First-principles data

GW (G0W0 from PBE) predicts that OsGe (space group P213) (-0.8% biaxial strain in the (111) plane) has a calculated smallest direct gap of 0.707 eV.
PBEsol predicts that Zr2Mg4SiGeN8 (space group P1, #1) has a density of 4.027 g/cm³, a mean distance to the nearest neighbour of 1.928 Å, a lattice constant a of 5.559 Å, a lattice constant b of 5.648 Å, a lattice constant c of 6.752 Å and a mean distance from the Zr site to its 4 nearest neighbours of 2.046 Å.
PET-OMAD-S+D3(BJ) (machine-learned potential) gives WMoS4 (space group P-6m2) (at 3 GPa) a volume of 15.8 Å³ per atom.
PET-MAD-S 1.6 (machine-learned potential) gives LiNbO3 (space group R3m) (remark: without LO-TO splitting) a top optical phonon of 708 cm⁻¹. Measurements on LiNbO3 (R-3) find a highest zone-centre phonon of 738 cm⁻¹ (powder, Raman scattering).